r2SCAN run on HfNiTi2Si4 (Pm) finished: density of electronic states g(E) within roughly 0.2 eV on either side of the Fermi level = 0.537 states/eV per atom
r2SCAN run on ZrTa2C (P63/mmc) finished: mass per unit volume = 11.94 g/cm3, average distance from each atom to its closest neighbor = 2.424 Å, lattice parameter a = 3.116 Å, lattice parameter c = 15.38 Å, average Ta-site bond length (3 nearest neighbors) = 2.193 Å
PET-OMAD-S (machine-learned potential) run on Cd2Zn3Te5 (No. 160) finished: lowest optical phonon frequency at Γ (imaginary shown as negative) = 24.14 cm-1, lattice thermal conductivity at 300 K, averaged over x, y and z = 3.836 W/(m·K), κ_ph(300 K) perpendicular to the c axis = 4.303 W/(m·K), mean phonon thermal conductivity κ_ph at 300 K, excluding phonon-isotope scattering = 3.913 W/(m·K)
PET-MAD-S 1.6 (machine-learned potential) run on SnGe3Se8 (No. 81) finished: bulk modulus K = 19 GPa
HSE12+SOC run on BaGaSi (Pmmm) finished: density of electronic states g(E) within roughly 0.2 eV on either side of the Fermi level = 0.323 states/eV per atom
r2SCAN run on BaIr2P2 (No. 139), in the BaIr2As2 lattice finished: phonon-limited basal-plane resistivity at 300 K = 44.62 μΩ·cm, phonon-induced electrical resistivity in the c direction at 300 K = 52.24 μΩ·cm, electron-phonon mass enhancement parameter λ = 0.658, electronic mean free path ℓ at 300 K = 3.622 nm
PBEsol run on In5P3As2 (R3m) finished: atomic volume = 26 Å^3/atom
PET-OMAD-S (machine-learned potential) run on GaAl2P3 (Immm) finished: lowest optical phonon frequency at Γ (imaginary shown as negative) = 93.57 cm-1
DD-r2SCANH run on MgZnTe2 (P-4m2), +1.2% uniaxial strain along [001] finished: computed bandgap energy = 2.8 eV
PBEsol run on Ag2In2Se3Te (No. 5) finished: G_H = 14.23 GPa, Young's modulus (Voigt–Reuss–Hill average) = 39.06 GPa, ν_H = 0.372, isotropic aggregate V_P = 3.452 km/s, polycrystalline shear wave velocity = 1.557 km/s, Θ_D (elastic) = 170.9 K
MGGAC run on CrFeCoSi (F-43m) finished: net magnetization = 0.7 μB per atom [observed: CrFeCoSi (alloy, Fm-3m): saturation moment per atom = 0.705 μB (saturation magnetization)]
HSE06 run on Zn4SeS2Te (No. 82), ε_biax = +1% in the (100) plane finished: computed minimum direct band gap = 2.545 eV